Calculated properties

vdW-DF-cx predicts that the Br<sub>Se</sub> defect (next to 1 Pt and 2 Sn) in monoclinic PtS<sub>2</sub>Se<sub>2</sub>Sn (Pm) (1 in 8) (remark: doubtful: it includes the strain energy of another functional's geometry) has a substitution energy of -0.55 eV.
MACE-MPA-0 (machine-learned potential) gives a neutral O vacancy (next to 2 Hf and 2 Ti) in HfTiO4 (Pc) (24-atom cell, from the pure elements) (remark: doubtful: a label or description may not fit the structure that was computed) an energy of formation of 5.53 eV.
LDA predicts that triclinic HfO<sub>4</sub>S<sub>2</sub>Te<sub>2</sub>Zr<sub>3</sub> (P1) has an average volume per atom of 16.3 Å³ per atom.
r2SCAN+D3(BJ) predicts that a sheet of In6TeSe3S2 (remark: doubtful) has an electron affinity of 4.25 eV.
PBEsol gives tetragonal Ba<sub>2</sub>O<sub>6</sub>TiZr (P4/mmm) an a of 5.764 angstrom, a unit cell dimension c of 4.112 angstrom, a density ρ of 6.196 g/cc, an average nearest-neighbor distance of 2.180 angstrom and an average nearest-neighbor distance around Ba (CN = 12) of 2.891 angstrom.
PBE gives a (100)-oriented tetragonal Ge<sub>2</sub>IrNi<sub>3</sub>Si<sub>2</sub> surface (I4mm) (4.6 Å film) an electron work function of 4.85 eV.
PBEsol gives a (110)-oriented cubic ordered Sn<sub>0.5</sub>Ge<sub>0.5</sub> surface (F-43m) (6.6 Å film, hydrogen-capped) an electron affinity of 3.82 eV.
PBE+D3(BJ) gives the In<sub>Ga</sub>[0] defect in trigonal GaIn<sub>3</sub>SSe<sub>3</sub> (P3m1) (32-atom cell) a mean radial shift ⟨Δr⟩ of the defect's first neighbours (negative if inward) of 0.131 angstrom and a maximum host-atom displacement Δr<sub>max</sub> of 0.173 angstrom.
r2SCAN predicts that a (010)-oriented orthorhombic B<sub>2</sub>CoNi surface (Amm2) (7.2 Å film) (remark: doubtful: it includes the strain energy of another functional's geometry) has a surface formation energy of 2.99 J/m^2.
LDA gives a (110)-oriented slab of O<sub>2</sub>Ti (about 13 Å thick) an a of 2.921 angstrom, a lattice parameter b of 6.439 angstrom, an average nearest-neighbor distance of 1.856 angstrom and a thickness between the outermost atoms of 12.39 angstrom.
PBEsol predicts that rhombohedral Cd<sub>2</sub>FN (R-3m) has a density of states N(E) averaged over approximately E<sub>F</sub> ± 0.2 eV of 0.158 states/eV per atom and a ⟨v<sub>F</sub>⟩ of 2.292 10⁵ m/s.
r2SCAN+D3(BJ) gives a (11-20)-oriented rhombohedral ordered Ga<sub>0.6</sub>Al<sub>0.4</sub>P surface (R3m) (7.8 Å film) (remark: doubtful: it includes the strain energy of another functional's geometry) a surface formation energy of 1.10 J/m^2.
PBEsol predicts that a (010)-oriented monoclinic AgCo<sub>2</sub>LiO<sub>4</sub> surface (C2/m) (5.7 Å film) has an electron affinity of 4.36 eV.
r2SCAN gives a (111)-oriented AuCu3-type Sn<sub>3</sub>Y surface (10.7 Å film) an electron work function of 3.89 eV.
Experimentally, CdTe (P63mc) has a band gap of 1.47 eV (film, UV-Vis absorption). HSE03 predicts that a (10-10)-oriented hexagonal CdTe surface (P6<sub>3</sub>mc) (4.0 Å film) has a calculated direct band gap of 2.380 eV.
SevenNet-l3i5 (machine-learned potential) predicts that a sheet of TaSeS (remark: doubtful: the cell and its end members may not have kept one structure) has a mixing energy relative to isostructural TaS<sub>2</sub> and TaSe<sub>2</sub> sheets of -3.898 meV/atom.
PET-OMat-S (machine-learned potential) gives a (001)-oriented orthorhombic SV surface (Pnma) (8.6 Å film) a surface formation energy of 0.89 J/m^2.
PBE gives a (11-20)-oriented rhombohedral MnTe<sub>2</sub>Zn surface (R3m) (4.3 Å film) (remark: not the ground state) a VBM depth below vacuum of 4.69 eV.
r2SCAN gives a (010)-oriented orthorhombic CuLiNbZr surface (Pmm2) (6.5 Å film) an electron work function of 3.94 eV.
LDA predicts that the Ti<sub>Zr</sub> defect in tetragonal SSiZr (P4/nmm) (under -2.4% of biaxial strain in the (001) plane, 1 in 8) (remark: doubtful: it includes the strain energy of another functional's geometry) has a substitution energy of 0.82 eV.
LDA gives a (001)-oriented tetragonal AsCoLi surface (P4/nmm) (18.2 Å film) an electron work function of 2.97 eV.
WC predicts that the Si<sub>Ga</sub> defect (next to 4 Sb) in orthorhombic Ga<sub>4</sub>In<sub>2</sub>P<sub>3</sub>Sb<sub>3</sub> (Pmm2) (1 in 8) (remark: doubtful: it includes the strain energy of another functional's geometry) has a substitution energy of 1.06 eV.
PBEsol predicts that cubic Se<sub>4</sub>Y<sub>2</sub>Zn (Fd-3m) has a calculated HOMO-LUMO gap of 0.096 eV.
PBEsol predicts that the O<sub>P</sub> defect (next to 3 Al and 1 Ga) in trigonal ordered Ga<sub>0.5</sub>Al<sub>0.5</sub>P (P3m1) (1 in 18) (remark: doubtful) has a total spin moment per cell of 0.499 μ_B and a maximum spin magnetic moment on a single atom of 0.103 μ_B.